Na2Cu4S3 (C2/m): calculated and measured properties

Density
- calculated, HSE06: 4.36 g/cm³
- calculated, PBE: 4.33 g/cm³
- calculated, r²SCAN: 4.48 g/cm³
- measured: 4.45 g/cm³ (Ag4K2S3 type, single crystal, directly measured density)

Volume
- calculated, SevenNet-0 (machine-learned potential): 16.69 Å³/atom
- calculated, PBEsol: 16.03 Å³/atom
- calculated, PBE: 16.88 Å³/atom
- calculated, r²SCAN: 16.33 Å³/atom
- calculated, HSE06: 16.78 Å³/atom
- measured: 16.50 Å³/atom (diffraction)